* SnSi3O8 [C2/m, #12]: SevenNet-l3i5 (machine-learned potential) average volume per atom 9.0 Å3/atom
* 2-MnP4 [P-1, #2]: PBE average volume per atom 14.6 Å3/atom [lab value: volume 14.61 Å³/atom (diffraction)]
* HgP4 [P2_1/c, #14]: PBEsol average volume per atom 20.8 Å3/atom
* Li4BrCl3 [Pm-3m, #221]: PBEsol average volume per atom 17.2 Å3/atom
* Ta2Mo2S5Se3 [Pm, #6]: PBE+D3(BJ) average volume per atom 19.0 Å3/atom
* orthorhombic FeSe2: r²SCAN average volume per atom 16.4 Å3/atom [lab value: volume 16.52 Å³/atom (198 K, diffraction)]
* Pd3PtGe2Si2 [Pm, #6]: PET-MAD-S 1.6 (machine-learned potential) average volume per atom 15.6 Å3/atom
* Al4PAsSb2 [Pm]: PET-OMat-S+D3(BJ) (machine-learned potential) average volume per atom 25.0 Å3/atom
* FeCoSi4 [R-3m, #166]: PBE average volume per atom 12.9 Å3/atom
* Zr2AlN [P6_3/mmc, #194]: PET-OMat-S (machine-learned potential) average volume per atom 16.6 Å3/atom
* AlB2-type HfB2: PET-OMAD-S (machine-learned potential) average volume per atom 9.8 Å3/atom [lab value: volume 9.90 Å³/atom (diffraction)]
* delafossite CuInO2: PBEsol average volume per atom 13.6 Å3/atom [lab value: volume 13.60 Å³/atom (diffraction)]
* CdGeI4 [Pm, #6]: MACE-MPA-0+D3(BJ) (machine-learned potential) average volume per atom 35.4 Å3/atom
* K2Mg2SbAs [Imma, #74]: LDA average volume per atom 27.7 Å3/atom
* PbSnSe2 [P4/mmm, #123]: PET-OMat-S (machine-learned potential) average volume per atom 29.0 Å3/atom
* MgAg [R-3m, #166]: PBE average volume per atom 18.5 Å3/atom [lab value: MgAg (Pm-3m): volume 18.00 Å³/atom (diffraction)]
* Pb2ZrTiO6 [Amm2]: PBE average volume per atom 14.4 Å3/atom
* Cd2Hg2S3Se [Pmm2, #25]: LDA average volume per atom 25.4 Å3/atom
* PdPtS2 [I4122]: MACE-MPA-0 (machine-learned potential) average volume per atom 19.2 Å3/atom
* TiSiC2 [R3m]: PET-MAD-S 1.6+D3(BJ) (machine-learned potential) average volume per atom 11.5 Å3/atom
* InGa2Al3As2P4 [Cm, #8]: PBE+D4 average volume per atom 22.0 Å3/atom
* NbSn2Se6 [C2/m, #12]: PBE+D3(BJ) average volume per atom 24.4 Å3/atom
* Zn8S6SeTe [Cm, #8]: PBEsol average volume per atom 20.6 Å3/atom
* CaMgGe4O10 [P1]: PBEsol average volume per atom 11.0 Å3/atom